Calculated properties

Cs2CdPb (space group Cmcm); SG4; V/N: 45.9 Å3/atom
Po (space group R-3m); vdW-DF2 (remark: doubtful); V/N: 41.9 Å3/atom; vs measured: volume 36.61 Å³/atom (diffraction)
In2SnSe (space group Pmm2); GGA-PBEsol; V/N: 32.3 Å3/atom
PtTeO (space group P4/mmm); GGA-PBEsol; V/N: 17.0 Å3/atom
CoAuCu2In8 (space group I4/mmm); HSE; V/N: 21.3 Å3/atom
Cu2PtNiAl4 (space group Fmm2); MACE-MPA-0 (machine-learned potential); V/N: 13.2 Å3/atom
HoFe3Zn2 (space group P6/mmm); PET-OMat-S (machine-learned potential); V/N: 15.2 Å3/atom
BaSrO2 (space group P-6m2), -2% uniaxial strain along [11-20]; PET-MAD-S 1.6 (machine-learned potential); V/N: 18.6 Å3/atom
ZrTa2C3 (space group I4/mmm); r²SCAN; V/N: 11.7 Å3/atom
VMoB3 (space group Amm2), Amm2 ordering, 56% unlike pairs; GGA-PBEsol; V/N: 8.7 Å3/atom
Zr3AlN (space group Cmcm), under biaxial strain of -0.8% in the (010) plane; SevenNet-0 (machine-learned potential); V/N: 17.6 Å3/atom
AgAlPbTe4 (space group I-4); MACE-MPA-0 (machine-learned potential); V/N: 35.6 Å3/atom
Ba2La2Cu2Se3S3 (space group Pm), +4.5% biaxial strain in the (001) plane; PET-MAD-S 1.6+D3(BJ) (machine-learned potential); V/N: 29.1 Å3/atom
C2H6O2S (space group Cmcm); rVV10 (remark: doubtful: two programs disagree under rVV10); V/N: 9.1 Å3/atom; vs measured: volume 9.22 Å³/atom (4 K, diffraction)
Tl5Br4I (space group C2/m), +1.5% biaxial strain in the (001) plane; PET-OMAD-S (machine-learned potential); V/N: 36.5 Å3/atom
PtNi7 (space group P-6m2), +0.5% [11-20] uniaxial strain; MEAM (force field); V/N: 11.5 Å3/atom